First-principles data

When tetragonal InGa<sub>3</sub>Al<sub>2</sub>N<sub>6</sub> (P-4m2, No. 115) (+3% biaxial strain in the (001) plane) is calculated with MACE-MPA-0 (machine-learned potential), the volume is 12.2 A^3/atom.
Experiment gives ZnSe0.5Te0.5 (alloy, F-43m) a band gap of 2.3 eV. When rhombohedral ordered ZnSe<sub>0.5</sub>Te<sub>0.5</sub> (R3m, No. 160) is calculated with HSE06@PBE, the calculated minimum direct band gap is 1.421 eV.
We ran PET-MAD-S 1.6 (machine-learned potential) on Ge2SnN4 (P21/m) (remark: without LO-TO splitting) and found that its ω<sub>max</sub>(Γ) is 893 cm-1.
We ran PBE+D3(BJ) on β-TiBr<sub>3</sub> (+1.2% biaxial strain in the (0001) plane) and found that its net magnetization is 0.06 μB/atom.
When PbCdS2 (P3m1) is calculated with PBE, the calculated energy gap is 1.25 eV.
We ran r2SCAN on monoclinic PtCo<sub>2</sub>NiB<sub>4</sub> (Pm, No. 6) and found that its lattice constant a is 3.955 Å, its lattice parameter b is 3.048 Å, its c-axis length is 5.652 Å, its ρ<sub>calc</sub> is 10.12 g/cc, its nearest-neighbor distance averaged over all atoms is 1.965 Å and its lattice angle β of the conventional cell is 91.98 °.
When orthorhombic Co<sub>3</sub>Cu<sub>2</sub> (Immm, No. 71) (-0.8% uniaxial strain along [100]) is calculated with MEAM (force field), the energy difference ΔE with respect to the unstrained lattice is 0.440 meV per atom and the uniaxial tensile stress (negative in compression) is -1.508 GPa.
We ran TPSS on RuIr (Pm-3m) and found that its net magnetization is 0.85 μB/atom.
In the lab, LaCl3 (P63/m) at ambient pressure shows a band gap of 7.0 eV. When hexagonal LaCl3 (P63/m) (at 2 GPa) is calculated with PBE0@PBE, the calculated energy gap is 7.49 eV.
We ran WC on tetragonal RuNiAl<sub>2</sub> (P4/mmm, No. 123) (-0.5% uniaxial strain along [100]) and found that its volume is 12.6 A^3/atom.
When Ni3Cu (P-6m2) is calculated with r2SCAN, the net magnetization is 0.47 μB/atom.
We ran PBE+U on orthorhombic CsMnTiF<sub>6</sub> (Imma, No. 74) and found that its volume is 17.8 A^3/atom.
When monoclinic MgGeO<sub>3</sub> (C2/c, No. 15) is calculated with optB88-vdW, the harmonic mean of the directional hole effective masses is 3.889 mₑ.
We ran PET-OMat-S (machine-learned potential) on rhombohedral In<sub>6</sub>AlSb<sub>5</sub>As<sub>2</sub> (R3m, No. 160) and found that its C44 is 16.90 GPa, its Poisson's ratio (Voigt–Reuss–Hill average) is 0.292, its empirically estimated Vickers hardness is 2.951 GPa, its longitudinal wave velocity of the polycrystalline aggregate is 3.576 km/s, its isotropic aggregate V<sub>S</sub> is 1.937 km/s and its Θ<sub>D</sub> (elastic) is 199.5 K.
When monoclinic Sc<sub>2</sub>InGaO<sub>6</sub> (Cm, No. 8) (+1.5% uniaxial strain along [010]) is calculated with PBE (remark: doubtful), the harmonic mean of the directional hole effective masses is 1.657 mₑ.
We ran PBEsol on orthorhombic TaW<sub>3</sub>S<sub>8</sub> (Pmm2, No. 25) (at 8 GPa) and found that its density of states within about 0.4 eV of the Fermi energy is 0.213 states/eV per atom.